{"formula": "trigonal ScCu2GaO4", "sg": "P-3m1", "case": "(11-20) face, 6.2 Å film", "xc": "DFT (LDA)", "computed minimum vertical band gap [eV]": 1.037}
{"formula": "Ga3AlP3As", "sg": "Cm", "xc": "DFT-PBE", "computed minimum vertical band gap [eV]": 1.302}
{"formula": "rhombohedral PbBr2", "sg": "R-3m", "case": "2D slab, 1 layer", "xc": "DFT-PBE", "computed minimum vertical band gap [eV]": 3.171, "experiment": "bulk PbBr2 (Pnma): optical gap 3.97 eV (8 K, polarized reflectance)"}
{"formula": "trigonal Ga3Al3As2PSb3", "sg": "P31m", "xc": "HSE06@PBE", "computed minimum vertical band gap [eV]": 0.729}
{"formula": "trigonal SiGe5C6", "sg": "P31m", "case": "(10-10) face, 9.5 Å film", "xc": "DFT-PBEsol", "computed minimum vertical band gap [eV]": 0.715}
{"formula": "InAl2P2As", "sg": "P3m1", "case": "(11-20) surface, 4.0 Å film", "xc": "PBE0@PBE", "computed minimum vertical band gap [eV]": 3.559}
{"formula": "orthorhombic In3PAs2", "sg": "Imm2", "case": "(100) face, 4.3 Å film", "xc": "hybrid DFT (HSE06)", "computed minimum vertical band gap [eV]": 2.331, "experiment": "bulk In3PAs2 (alloy, F-43m): band gap 0.7 eV (0 K, transmission edge and photoluminescence)"}
{"formula": "rhombohedral CaHfO2F2", "sg": "R3m", "case": "(11-20) face, 5.6 Å film", "xc": "DFT-PBE", "remark": "doubtful", "computed minimum vertical band gap [eV]": 4.459}
{"formula": "monoclinic GeBiSbTe4", "sg": "C2/m", "xc": "hybrid DFT (HSE06)", "computed minimum vertical band gap [eV]": 0.712, "experiment": "GeBiSbTe4 (trigonal, R-3m): band gap 0.2 eV"}
{"formula": "trigonal Ga2AlSb3", "sg": "P3m1", "case": "(11-20) face, 6.6 Å film", "xc": "DFT (LDA)", "remark": "doubtful: the gap is so narrow that the bands may be crossed or inverted", "computed minimum vertical band gap [eV]": 0.454}
{"formula": "tetragonal NaZnAs", "sg": "P4/nmm", "case": "(100) face, 10.3 Å film", "xc": "HSE06@PBE", "computed minimum vertical band gap [eV]": 0.822}
{"formula": "orthorhombic ordered Ga0.2Al0.8As", "sg": "Imm2", "case": "(100) face, 8.0 Å film", "xc": "HSE06@PBE", "computed minimum vertical band gap [eV]": 1.780}